DFT results

## 6R-TaSe2, under 4.5 GPa pressure
HSE06+D3(BJ) results
calculated band gap: 0.00 eV
measured: TaSe2 (P63/mmc) at ambient pressure: band gap = 0 eV (a metal, no gap)

## Mg2SnO3 in P2/m, #10
B1WC results
remark: doubtful
calculated band gap: 0.55 eV

## HgGa4As4Se in R3m, #160, uniaxial [1-100] strain of +1.2%
DFT (r2SCAN) results
calculated band gap: 0.42 eV

## alpha-NiMoO4 in C2/m, +2.4% biaxial strain in the (100) plane
PBEsol+DMFT results
calculated band gap: 3.14 eV
measured: unstrained NiMoO4 (C2/m): optical gap = 2.81 eV (powder, UV-Vis diffuse reflectance)

## NaCl3 in R-3m
hybrid DFT (HSE06) results
calculated band gap: 3.67 eV

## Ti4SnC2Se in P-6m2, #187
LDA (VWN) results
calculated band gap: 0.00 eV

## Sr2FeNbO6 in C2/m, #12, uniaxial [010] strain of +2.4%
PBEsol+DMFT results
remark: not the ground state
calculated band gap: 2.48 eV
measured: unstrained Sr2FeNbO6 (cubic double perovskite, Fm-3m): band gap = 2.06 eV

## Ta5C3P2 in R-3m
optB88-vdW results
calculated band gap: 0.00 eV

## NaReF6 in Fm-3m, #225
SCAN+rVV10 results
calculated band gap: 0.00 eV

## La2Pt4InCd3 in P-4m2, #115
TASK results
calculated band gap: 0.00 eV

## Cd3S2Te in Cm, #8, Cm ordered phase
B1WC results
calculated band gap: 1.36 eV

## NdRh6Ge4 in P-6m2, #187, under 4 GPa pressure
DFT (PBEsol) results
remark: 4f levels left out
calculated band gap: 0.00 eV

## Te in P212121, #19
HSE12s results
calculated band gap: 0.00 eV
measured: Te (hexagonal, P3121): band gap = 0.34 eV

## MnBr2Cl in Ama2, #40
hybrid DFT (HSE06) results
calculated band gap: 0.00 eV

## Ba2Ca2Cd2AsPBi2 in Cm, #8
r2SCAN0 results
calculated band gap: 1.65 eV

## Hg2Sn2Se3Te in Amm2
hybrid DFT (HSE06) results
calculated band gap: 0.00 eV